Calculated properties

At the DFT (r2SCAN) level, Cs2CuNiCl6 (No. 164) shows a volume of 26.8 Å³ per atom.
According to HSE06+D3, P2TeS8 (No. 12) has a volume of 27.4 Å³ per atom.
At the DFT (r2SCAN) level, CuTa2Sb3 (No. 115) shows a volume of 19.7 Å³ per atom.
At the r2SCAN+D3(BJ) level, Al2TeSe (P3m1) shows a volume of 27.9 Å³ per atom.
At the DFT (LDA) level, UPd2Si2 (I4/mmm) shows a volume of 16.1 Å³ per atom. Experimentally, it has a volume of 17.67 Å³/atom (diffraction).
At the DFT (r2SCAN) level, C54 TiGe2 (No. 70) (uniaxial [100] strain of +3%) shows a volume of 16.2 Å³ per atom. Experimentally, unstrained TiGe2 (Fddd) has a volume of 15.97 Å³/atom (diffraction).
According to hybrid DFT (HSE06), ScAgHfS4 (No. 74) has a volume of 21.9 Å³ per atom.
At the PET-OMat-S (machine-learned potential) level, Ta5Nb4 (I4/mmm) shows a volume of 18.3 Å³ per atom.